Calculated properties

## ZrSn2Te6 (R-3)
DFT-LDA results
softest optical mode frequency at q = 0 (negative if unstable): 45.10 cm-1

## MgBeSn2P2As2 (P1), under biaxial strain of +2% in the (001) plane
PET-OMat-S (machine-learned potential) results
softest optical mode frequency at q = 0 (negative if unstable): 78.20 cm-1

## anatase TiO2 (I41/amd), +0.5% uniaxial strain along [110]
r2SCAN meta-GGA results
softest optical mode frequency at q = 0 (negative if unstable): 148.7 cm-1
Tr(κL)/3 at room temperature: 11.68 W/m·K
lattice thermal conductivity perpendicular to the c axis at room temperature: 13.92 W/m·K
lattice thermal conductivity κL along c at room temperature: 7.190 W/m·K
average κL at room temperature (isotopically pure): 11.72 W/m·K
observed: TiO2 (I41/amd): thermal conductivity = 13.9 W/(m K) (film, 345 nm, in the basal plane, 295 K, beam-offset time-domain thermoreflectance), thermal conductivity = 4.3 W/(m K) (film, 345 nm, along c, 295 K, time-domain thermoreflectance); TiO2 (anatase, I41/amd): thermal conductivity = 5.7 W/(m K) (300 nm polycrystalline sputtered film, through-thickness, electrical conductivity below 3 S/m, pulsed light heating thermoreflectance)

## Sc3Rh2Zn (P4/mmm)
MACE-MPA-0 (machine-learned potential) results
softest optical mode frequency at q = 0 (negative if unstable): 86.48 cm-1

## LiVSe3 (Cm)
r2SCAN+D3(BJ)-ATM results
softest optical mode frequency at q = 0 (negative if unstable): 66.59 cm-1

## AgMn2GaSe4 (I-42m)
DFT (PBEsol) results
remark: not the ground state
softest optical mode frequency at q = 0 (negative if unstable): 35.85 cm-1

## Zn2Ga2O5 (R3m)
HSE06 hybrid DFT results
softest optical mode frequency at q = 0 (negative if unstable): 66.88 cm-1

## Cs2ZnF5 (P4/mmm)
HSE06 hybrid DFT results
softest optical mode frequency at q = 0 (negative if unstable): 52.24 cm-1

## SbTe5 (P2/m), under biaxial strain of +2% in the (001) plane
PET-OMAD-S (machine-learned potential) results
softest optical mode frequency at q = 0 (negative if unstable): 19.21 cm-1

## LiSr2AgO4 (P4/mmm), under uniaxial strain of -1.5% in the [001] direction
HSEsol results
softest optical mode frequency at q = 0 (negative if unstable): 109.9 cm-1

## CsKHgTe (F-43m)
PET-OMat-S (machine-learned potential) results
softest optical mode frequency at q = 0 (negative if unstable): 29.05 cm-1

## ordered Cd0.5Hg0.5Te0.5Se0.5 (Cm), in the MgHgTeSe lattice
DFT (PBEsol) results
softest optical mode frequency at q = 0 (negative if unstable): 17.90 cm-1

## Ni2PdIn (P4/mmm), on the lattice of Ni2AuIn
r2SCAN meta-GGA results
softest optical mode frequency at q = 0 (negative if unstable): 93.66 cm-1

## AsPO2F6 (P-1)
HSE06+D3(BJ) results
softest optical mode frequency at q = 0 (negative if unstable): 34.39 cm-1

## Ti4RhCu3 (P4mm)
SevenNet-0 (machine-learned potential) results
softest optical mode frequency at q = 0 (negative if unstable): -43.79 cm-1

## Te2Se (P63mc), under uniaxial strain of +3% in the [1-100] direction
HSE06+D3 results
softest optical mode frequency at q = 0 (negative if unstable): 14.13 cm-1

## NiAlAs (F-43m), in the NiAlP lattice
DFT (PBEsol) results
softest optical mode frequency at q = 0 (negative if unstable): 254.6 cm-1

## Ba2Ga (I4/mcm)
DFT (PBEsol) results
softest optical mode frequency at q = 0 (negative if unstable): -72.62 cm-1

## Mg2LiGaS4 (I-42m)
r2SCAN meta-GGA results
softest optical mode frequency at q = 0 (negative if unstable): 125.9 cm-1
average ε∞: 4.088
long-wavelength refractive index n∞ averaged over polarisation directions: 2.022
refractive index difference ne − no: 0.029

## CaPt3P (I4mm)
DFT (PBEsol) results
softest optical mode frequency at q = 0 (negative if unstable): 93.00 cm-1
phonon-limited basal-plane resistivity at room temperature: 57.38 μΩ cm
phonon-limited resistivity along the c axis at room temperature: 29.93 μΩ cm
e-ph coupling constant: 0.537
electron mean free path (EMFP) at room temperature: 3.482 nm

## ordered HgS0.25Se0.25Te0.5 (P3m1)
PET-OMAD-S (machine-learned potential) results
softest optical mode frequency at q = 0 (negative if unstable): 13.56 cm-1

## CoPdCu2N (P4/mmm)
DFT (PBEsol) results
softest optical mode frequency at q = 0 (negative if unstable): 119.2 cm-1

## NbS2 (R-3m), under biaxial strain of -0.5% in the (0001) plane
HSE06+D3(BJ) results
softest optical mode frequency at q = 0 (negative if unstable): 240.4 cm-1

## HfTaAg (P4/nmm)
DFT (PBEsol) results
softest optical mode frequency at q = 0 (negative if unstable): 75.53 cm-1

## IrNi5 (Cmmm), under biaxial strain of -0.75% in the (010) plane
r2SCAN meta-GGA results
softest optical mode frequency at q = 0 (negative if unstable): 145.6 cm-1

## Pb3Sn2S5 (R-3m)
r2SCAN meta-GGA results
softest optical mode frequency at q = 0 (negative if unstable): -56.25 cm-1

## RhAl7 (P4/mmm)
DFT (PBEsol) results
softest optical mode frequency at q = 0 (negative if unstable): 78.65 cm-1
phonon-limited basal-plane resistivity at room temperature: 6.596 μΩ cm
phonon-limited resistivity along the c axis at room temperature: 12.00 μΩ cm
e-ph coupling constant: 0.398
electron mean free path (EMFP) at room temperature: 12.10 nm

## Ba2CuSeO6 (Fm-3m)
PET-OMat-S (machine-learned potential) results
softest optical mode frequency at q = 0 (negative if unstable): -69.31 cm-1

## Ta2VMo (Fm-3m)
MACE-MPA-0 (machine-learned potential) results
softest optical mode frequency at q = 0 (negative if unstable): 140.1 cm-1

## Ag2TeI4 (I4/m), under biaxial strain of -0.8% in the (100) plane
HSE06 hybrid DFT results
softest optical mode frequency at q = 0 (negative if unstable): 31.41 cm-1

## InGa2AlN2As2 (Pm), at 6 GPa
PET-OMat-S (machine-learned potential) results
softest optical mode frequency at q = 0 (negative if unstable): 51.03 cm-1

## Fr6S2IBr (P-6m2)
PET-MAD-S 1.6 (machine-learned potential) results
softest optical mode frequency at q = 0 (negative if unstable): -37.35 cm-1